First-principles data

- Cu2HfTe3 [P21/m]: rVV10 N(E) within ~0.4 eV of EF 0.154 states/eV per atom, Hill-averaged shear modulus GH 13.74 GPa, Young's modulus (Voigt–Reuss–Hill average) 35.59 GPa, VRH Poisson's ratio 0.295
- V₄WCr₃N₄ (vanadium tungsten chromium nitride) [Amm2]: DFT (PBEsol) N(E) within ~0.4 eV of EF 0.530 states/eV per atom, Hill-averaged shear modulus GH 173.4 GPa, Young's modulus (Voigt–Reuss–Hill average) 439.0 GPa, VRH Poisson's ratio 0.265, polycrystalline longitudinal sound velocity 8.011 km s⁻¹, polycrystalline shear wave velocity 4.527 km s⁻¹
- Ni-Mn-Fe compound Ni₂MnFe [Pmmm]: r2SCAN meta-GGA N(E) within ~0.4 eV of EF 0.652 states/eV per atom, spin polarization ratio near the Fermi energy -27.55 %, largest on-site spin moment 3.383 μB
- CoPtNi3Al5 [I4mm], +1.5% biaxial strain in the (001) plane: r2SCAN meta-GGA N(E) within ~0.4 eV of EF 0.496 states/eV per atom, E_strain 2.063 meV per atom, avg. in-plane stress (+ = tension) 1.447 GPa
- CaZrN2 [P4/mmm], P2/m order with 67% unlike pairs: N12 N(E) within ~0.4 eV of EF 0.185 states/eV per atom
- Pb₂Bi₂S₅ (lead bismuth sulfide) [P3̄m1], P-3m1 order with 0% unlike pairs: r2SCAN+rVV10 N(E) within ~0.4 eV of EF 0.426 states/eV per atom
- SrAuIn [Pnma]: AM05 N(E) within ~0.4 eV of EF 0.505 states/eV per atom
- Nb-Co-Rh compound Nb₃Co₂Rh [Cm], at 6 GPa: DFT (PBEsol) N(E) within ~0.4 eV of EF 1.044 states/eV per atom
- chromium mononitride (CrN) [I4/mmm], -2% biaxial strain in the (110) plane: MVS N(E) within ~0.4 eV of EF 0.250 states/eV per atom, largest on-site spin moment 2.621 μB [experiment: unstrained CrN (orthorhombic antiferromagnetic, Pnma): ordered moment = 2.36 μB (for Cr, neutron diffraction)]
- TaAs [Cmcm]: mBEEF N(E) within ~0.4 eV of EF 0.467 states/eV per atom
- VCoGe (vanadium cobalt germanide) [Pnma], -1% biaxial strain in the (100) plane: r2SCAN meta-GGA N(E) within ~0.4 eV of EF 0.729 states/eV per atom, E_strain 2.922 meV per atom, avg. in-plane stress (+ = tension) -3.706 GPa
- Co-Ni-Pt compound CoNiPt₂ [Pmm2]: BEEF-vdW N(E) within ~0.4 eV of EF 1.223 states/eV per atom, spin polarization ratio near the Fermi energy -47.79 %, largest on-site spin moment 1.911 μB
- Ru₆Al₅Si (ruthenium aluminum silicide) [Cmmm]: HSEsol N(E) within ~0.4 eV of EF 0.525 states/eV per atom
- ZnHg3P8 [C2/m]: LAK N(E) within ~0.4 eV of EF 0.137 states/eV per atom
- Ag₈SbP₂ [C2/m], on the lattice of Pd8SbP2: DFT (PBEsol) N(E) within ~0.4 eV of EF 0.247 states/eV per atom
- HfWO4 [I41md]: mBEEF N(E) within ~0.4 eV of EF 0.361 states/eV per atom
- V-Pd-Pt compound V₄Pd₅Pt₃ [C2], +4.5% biaxial strain in the (001) plane: DFT (PBEsol) N(E) within ~0.4 eV of EF 0.868 states/eV per atom, E_strain 45.72 meV per atom, avg. in-plane stress (+ = tension) 10.55 GPa
- W₃TaS₂Se₄Te₂ [P3m1], P3m1 order with 8% unlike pairs: HSE06+D3(BJ) N(E) within ~0.4 eV of EF 0.141 states/eV per atom
- Pb₃SnHg₂Te₆ (lead tin mercury telluride) [Cmmm]: BLYP N(E) within ~0.4 eV of EF 0.359 states/eV per atom
- Ba₃SrRh₂O₉ (barium strontium rhodium oxide) [P3̄m1], at 1.5 GPa: r2SCAN meta-GGA N(E) within ~0.4 eV of EF 0.333 states/eV per atom, spin polarization ratio near the Fermi energy -92.62 %, largest on-site spin moment 1.105 μB
- Ir₇Ge₃Si [P6̄m2], on the lattice of Pt7Ge3Si: DFT (PBEsol) (remark: doubtful: it relaxed to a cell whose proportions differ from the given one's by over 8%) N(E) within ~0.4 eV of EF 0.743 states/eV per atom
- Ni10HgAu [C2/m], +2.25% shear strain between [010] and [100]: r2SCAN meta-GGA N(E) within ~0.4 eV of EF 1.044 states/eV per atom, spin polarization ratio near the Fermi energy -68.92 %, largest on-site spin moment 0.758 μB
- ZrNbPd₁₂Sb₂ (zirconium niobium palladium antimonide) [I4/mmm], +1.6% uniaxial strain along [100], other dimensions held: HSE06 hybrid DFT N(E) within ~0.4 eV of EF 0.364 states/eV per atom
- lanthanum hexaboride (LaB₆) [Pm3̄m]: DFT-LDA N(E) within ~0.4 eV of EF 0.141 states/eV per atom
- HfCo₆Ge₆ (hafnium cobalt germanide) [P6/mmm]: LDA (VWN) N(E) within ~0.4 eV of EF 0.715 states/eV per atom
- Nb3AlN2 [P63/mmc], -3% biaxial strain in the (0001) plane: HSE06 hybrid DFT N(E) within ~0.4 eV of EF 0.467 states/eV per atom, E_strain 9.853 meV per atom, avg. in-plane stress (+ = tension) -0.617 GPa
- Sr-Co-In compound Sr₂Co₂In [Immm], spins ferromagnetic: DFT (PBEsol) N(E) within ~0.4 eV of EF 1.037 states/eV per atom, spin polarization ratio near the Fermi energy -36.39 %, largest on-site spin moment 0.948 μB
- Pd-Sn compound Pd₂Sn [Cmc2₁]: DFT (PBEsol) N(E) within ~0.4 eV of EF 0.412 states/eV per atom, Hill-averaged shear modulus GH 39.81 GPa, Young's modulus (Voigt–Reuss–Hill average) 109.8 GPa, VRH Poisson's ratio 0.379, polycrystalline longitudinal sound velocity 4.328 km s⁻¹, polycrystalline shear wave velocity 1.908 km s⁻¹
- ordered Hf₀.₇₅Zr₀.₂₅Ru [C2/m]: DFT (PBEsol) N(E) within ~0.4 eV of EF 0.305 states/eV per atom, highest Γ-point phonon frequency of the simulation cell 226.4 1/cm, energy relative to the ordered Pmmm structure 0.032 meV per atom
- Sb₅GaP₅As [Pmm2], on the lattice of In5GaP5As: r2SCAN meta-GGA N(E) within ~0.4 eV of EF 0.466 states/eV per atom
- Fe-Co-Ni compound Fe₁₀CoNi [P1̄]: HSE06 hybrid DFT N(E) within ~0.4 eV of EF 0.372 states/eV per atom, spin polarization ratio near the Fermi energy -41.79 %, largest on-site spin moment 3.121 μB
- Ta₂InSe₂S₂ [Imm2]: DFT-LDA N(E) within ~0.4 eV of EF 0.437 states/eV per atom